Calculated properties

* MnP-type PtSi: PET-MAD-S 1.6 (machine-learned potential) volume 15.2 Å³ per atom [observed: volume = 14.79 Å³/atom (diffraction)]
* hexagonal-diamond Ge (P6$_3$/mmc, no. 194), (0001) face, 9.9 Å thick hydrogen-passivated film: PET-OMAD-S (machine-learned potential) surface energy relative to the bulk and H2 molecules 0.269 J/m²
* Ta5NbN6 (P-62m), (10-10) surface, 9.0 Å film: PBEsol work function 4.69 eV
* Ni2GeSi (Pmm2), (110) surface, 9.0 Å film: PBEsol work function 4.75 eV
* Ge1 Si1 W1 (Cm, no. 8), (010) face, 6.9-Å-thick slab: PBEsol density of states within about 0.2 eV of the Fermi level 0.682 states/eV per atom
* Sn1 Ta1 Te4 (P2/m, no. 10), freestanding sheet, 2-layer-thick film: PBE+D3(BJ) work function 4.94 eV
* AgInSn (P3m1), (11-20) surface, 3.5 Å film: PBEsol density of states within about 0.2 eV of the Fermi level 0.820 states/eV per atom
* S2 Se2 Sn1 Ti1, freestanding sheet: PBEsol density of states within about 0.4 eV of the Fermi level 0.259 states/eV per atom
* WZ AlAs, (11$\bar{2}$0) face, 10.0-Å-thick slab: PBEsol computed smallest direct gap 1.665 eV [observed: bulk AlAs (zincblende, F-43m): smallest direct gap = 2.95 eV (300 K)]
* La1 Y1 (R3m, no. 160), (11$\bar{2}$0) face, 5.5-Å-thick slab: PBE work function 2.81 eV
* Ca2SnGe (Amm2), (010) surface, 4.6 Å film: PBEsol surface energy 0.82 J/m²
* Ge2 S8 Si1 Sn1 (C2, no. 5): PET-OMat-S (machine-learned potential) volume 25.7 Å³ per atom
* Ge2 Hf1 Si2 Ti1 (F222, no. 22): r²SCAN density of states within about 0.4 eV of the Fermi level 0.322 states/eV per atom
* 2H-TaS$_2$ (P6$_3$/mmc, no. 194), freestanding sheet, 2-layer-thick film: vdW-DF-cx density of states within about 0.2 eV of the Fermi level 0.758 states/eV per atom
* ordered W$_{0.5}$Mo$_{0.5}$Si$_2$ (Cmmm, no. 65): MACE-MPA-0 (machine-learned potential) (remark: without LO-TO splitting) highest zone-center phonon frequency 394 cm⁻¹
* Fe1 Sc1 Ta1 (Fmmm, no. 69): MACE-MPA-0 (machine-learned potential) (remark: without LO-TO splitting) highest zone-center phonon frequency 226 cm⁻¹